We ran optB88-vdW on TiCo2IrSi5 [P3m1] (+1% biaxial strain in the (0001) plane) and found that its mean atomic volume is 14.5 Å3/atom. When Cd4CuPd5 [P4/mmm, tetragonal] (+1.5% uniaxial strain parallel to [110]) is calculated with DFT (r2SCAN), the mean atomic volume is 16.4 Å3/atom. When NbGa4Se8 [C2/m, monoclinic] is calculated with DFT-PBEsol, the mean atomic volume is 23.9 Å3/atom. When NiTi8 [I4/mmm, tetragonal] is calculated with MACE-MPA-0 (machine-learned potential), the mean atomic volume is 16.0 Å3/atom. We ran HSE06+D3 on Ne [Fm-3m] (remark: doubtful: two programs disagree under rVV10) and found that its mean atomic volume is 18.1 Å3/atom. When Pd [Fm-3m] is calculated with EAM (force field), the mean atomic volume is 14.7 Å3/atom. As measured, Pd (Fm-3m) has a volume of 14.75 Å³/atom (diffraction). We ran r2SCAN+rVV10 on PtHfS3Te [P3m1, trigonal] and found that its mean atomic volume is 22.9 Å3/atom. We ran MACE-MPA-0 (machine-learned potential) on Ni2PdFe2Mn [P4mm, tetragonal] and found that its mean atomic volume is 12.7 Å3/atom. When La2RbCsO4 [P-6m2, hexagonal] is calculated with DFT (r2SCAN), the mean atomic volume is 20.4 Å3/atom. We ran DFT-PBEsol on Mg3Cd2ZnTe6 [P-4m2] (+1% uniaxial strain along [001]) and found that its mean atomic volume is 32.6 Å3/atom. When CrNb3ZrN5 [R3m, rhombohedral] is calculated with DFT (r2SCAN), the mean atomic volume is 10.7 Å3/atom. When AlNa2BO4 [I-4, tetragonal] is calculated with DFT (r2SCAN), the mean atomic volume is 10.3 Å3/atom. We ran DFT (r2SCAN) on Ti4CN3 [Cmmm, orthorhombic] (+1.6% uniaxial strain parallel to [010]) and found that its mean atomic volume is 9.8 Å3/atom. When Au3Fe2Ge [P6_3/mmc, hexagonal] is calculated with DFT-PBEsol, the mean atomic volume is 16.8 Å3/atom. When InGa2Ag3SeS5 [P1, triclinic] is calculated with hybrid DFT (HSE06), the mean atomic volume is 23.2 Å3/atom. When Al6NiTi [C2, monoclinic] (-0.8% uniaxial strain parallel to [100]) is calculated with r2SCAN+rVV10, the mean atomic volume is 14.6 Å3/atom. We ran PET-OMat-S (machine-learned potential) on ZrTi2Si2 [P4/mbm] (-1% uniaxial strain along [001]) and found that its mean atomic volume is 16.3 Å3/atom. We ran SevenNet-0 (machine-learned potential) on ordered Mg0.25Hg0.75S [R3m, rhombohedral] (ε_biax = +1.5% in the (11-20) plane) and found that its mean atomic volume is 26.4 Å3/atom. We ran DFT-PBEsol on AuBa [Pnma, orthorhombic] (+0.75% uniaxial strain parallel to [010]) and found that its mean atomic volume is 31.7 Å3/atom. Experimentally, unstrained AuBa (Pnma) has a volume of 32.83 Å³/atom (diffraction). We ran HSE03+SOC on PtO2F [C2221] (remark: doubtful: it relaxed to a cell whose proportions differ from the given one's by over 8%) and found that its mean atomic volume is 17.6 Å3/atom. We ran DFT (r2SCAN) on MoSrCO2 [P4/mmm, tetragonal] and found that its mean atomic volume is 13.0 Å3/atom. We ran DFT-PBEsol on MoV2CrO6 [R3, rhombohedral] and found that its mean atomic volume is 9.6 Å3/atom. When RePd5 [Cmmm] is calculated with hybrid DFT (HSE06), the mean atomic volume is 14.7 Å3/atom. We ran LAK on hexagonal La2O3 [P-3m1] (+2% uniaxial strain along [11-20]) and found that its mean atomic volume is 17.0 Å3/atom. Measurements on unstrained La2O3 (Ia-3) find a volume of 18.62 Å³/atom (diffraction).